DFT results

- Ba1 Ca2 F6 [Immm, #71]: HSE06 hybrid DFT mean atomic volume 15.7 Å³ per atom
- double perovskite Sr2AlTaO6 [Fm-3m, #225]: HSE06 hybrid DFT E_form -3.17 eV/atom
- Ag1 P1 S4 Zn1 [I-4, #82]: GGA-PBE ρ 3.70 g/cm3, signed distance to the hull of all other phases (positive above) 7 meV/atom, cohesive energy 3.13 eV/atom; vs observed: Ag1 P1 S4 Zn1 (orthorhombic, Pna21): density = 3.829 g/cm³ (calculated from X-ray cell)
- Ba1 Ge1 N2 [Cmce, #64]: r2SCAN meta-GGA E_form -0.69 eV/atom
- Rb3 S4 Te2 Y3 [P-3m1, #164]: HSE06 hybrid DFT computed E_g 1.34 eV
- Hf9 Se1 [P-6m2, #187], compare: mixture: GGA-PBE V_atom (PBE) 22.14 Å³ per atom, GGA-PBE formation energy E_form -0.203 eV/atom
- F6 In1 Sc1 [R-3, #148]: r2SCAN meta-GGA ρ 3.73 g/cm3, cohesive energy 4.99 eV/atom
- Ag1 O3 Ta1 [R-3c, #167]: HSE06 hybrid DFT computed minimum direct band gap 3.51 eV
- K2NiVF6 [P4/mmm]: r2SCAN+U+rVV10 computed minimum direct band gap 1.16 eV
- YbTaO4 [P2/c]: r2SCAN meta-GGA bulk modulus 155 GPa
- Li3V2O5 [P1]: r2SCAN+U E_form -2.46 eV/atom
- B1 Li1 O2 [Cmc21, #36]: AFQMC on cohesion (against r2SCAN) change in cohesive energy on going from DFT to auxiliary-field QMC -0.02 eV/atom
- Al3 Cr1 O8 Zn2 [R-3m, #166]: PBEsol+DMFT at 600 K share of the density of states projected onto magnetic ions at the poorer edge of that gap 83 %
- Ca1 Fe3 O6 [C2/c, #15]: r2SCAN meta-GGA net spin moment 0.00 Bohr magnetons per atom
- NaCl-type SrSe: r2SCAN+rVV10 E_form -2.39 eV/atom; vs observed: formation enthalpy = -385.8 kJ/mol, or -1.999 eV/atom (298 K)
- Fe10 H9 Si10 Zr10 [P-4, #81]: GGA-PBEsol net spin moment 0.02 Bohr magnetons per atom
- Cl5 Cs2 Mn1 [P4/mmm, #123]: r2SCAN+U+rVV10 fit to orders, mean field T_N^MF (total-energy mapping) 181 K
- AgMgF5 [P21/m]: r2SCAN meta-GGA ρ 3.73 g/cm3, signed distance to the hull of all other phases (positive above) 74 meV/atom, cohesive energy 3.52 eV/atom
- Sc3 Tl1 [Pm-3m, #221]: r2SCAN meta-GGA maximum local magnetic moment 0.50 Bohr magnetons, magnetic polarization J 0.24 T, absolute value of the spin polarization at E_F 80 %, min(E_non-FM) − E_FM 18 meV per magnetic atom
- Bi1 Ca1 Li1 [Pnma, #62]: GW (G₀W₀@HSE06) computed E_g 1.50 eV
- Cs2 Li1 O6 Os1 [Cm, #8]: r2SCAN meta-GGA ρ 5.16 g/cm3, cohesive energy 4.23 eV/atom
- B1 Ce2 Si3 [P6/mmm, #191]: GGA-PBE mean atomic volume 17.9 Å³ per atom
- Ni1 P2 Zr2 [P63/mmc, #194]: r2SCAN meta-GGA ρ 6.27 g/cm3, signed distance to the hull of all other phases (positive above) -46 meV/atom, cohesive energy 5.98 eV/atom, density of states at the Fermi energy 0.15 per eV per atom
- titanite-type CaAlSiO4F: DD-r2SCANH smallest vertical gap relative to the band gap E_g, both from DD-r2SCANH 0.00 eV
- Ni9Ga [Amm2]: GGA-PBE maximum local magnetic moment 0.62 Bohr magnetons, magnetic polarization J 0.44 T, absolute value of the spin polarization at E_F 77 %, min(E_non-FM) − E_FM 25 meV per magnetic atom
- Fe3O2F5 [C2]: r2SCAN+U computed minimum direct band gap 2.82 eV
- F6 Mo1 V1 [Fm-3m, #225]: the filling of voids (a learned potential's choice of filling) potassium uptake in atoms per formula unit 1
- Ni2 Re2 Ta2 W3 [I4/mmm, #139]: r2SCAN meta-GGA modulus of rigidity (G) 140 GPa, Young's modulus 364 GPa
- Cl6 Sn1 Tl2 [Fm-3m, #225]: r2SCAN meta-GGA E_form -1.25 eV/atom
- Cr1 O4 V1 [Cc, #9]: r2SCAN+U maximum local magnetic moment 2.34 Bohr magnetons, magnetic polarization J 0.58 T, min(E_non-FM) − E_FM 8.2 meV per magnetic atom; vs observed: Cr1 O4 V1 (Cmcm): ordered moment = 2.1 μB (for Cr, 4.2 K)
- half-Heusler LuNiBi [F-43m, #216]: HSE06 hybrid DFT computed minimum direct band gap 0.74 eV
- Na1 S2 Y1 [R-3m, #166]: r2SCAN+rVV10 computed E_g 2.64 eV; vs observed: Na1 S2 Y1 (R-3m): band gap = 4.01 eV (doped, band edge in photoluminescence excitation)